formula	symmetry	case	functional	calculated band-gap energy [eV]	lab value
Sc₅InN₆	Cmmm, no. 65	+2% biaxial (100) strain at constant perpendicular cell length	LAK	1.02	-
cubic BSb	-	-	revPBE	0.79	-
TlBr	-	sheet, +0.8% biaxial strain in its plane	DFT-PBE	3.04	-
Hf₂SeTe₃	P3m1, no. 156	-	PBE+D3(BJ)	0.00	-
RuTe2	Pa-3	-	HSE03	0.59	band gap = 0.39 eV (single crystal, optical absorption)
KCuH3	I4/mcm	-	DFT-HSE06	0.00	-
alpha-GaN	-	+1.2% uniaxial strain parallel to [11̄00]	HSE06@PBE	3.13	unstrained GaN (P63mc): band gap = 3.39 eV (bulk)
LaAgW2O8	C2/m	-	PW91	2.80	-